Computed values

| Compound | Space group | Case | Method | Cell volume per atom [Å³/atom] | experimental value |
|---|---|---|---|---|---|
| Ba4Sr2Te3S3 | Cm | - | HSE06 | 36 | - |
| Ba3SrI4Br4 | Pm | - | r²SCAN | 37 | - |
| NaCl-type scandium monosulfide | - | - | r²SCAN | 18 | volume 17.23 Å³/atom (diffraction) |
| LaIrSn3 | I4mm | - | r²SCAN | 25 | - |
| C15 NbCr2 | - | under uniaxial strain of +1.6% in the [001] direction | PET-OMat-S (machine-learned potential) | 14 | unstrained NbCr2 (Fd-3m): volume 14.13 Å³/atom (diffraction) |
| orthorhombic germanium selenide | - | under uniaxial strain of -1% in the [010] direction | rVV10 | 25 | unstrained GeSe (Pnma): volume 22.57 Å³/atom (diffraction) |
| Ni5Al3 | Cmmm | ε_biax = +1% in the (100) plane | LDA | 11 | - |
| SnGeSi3 | R3m | - | PBEsol | 23 | - |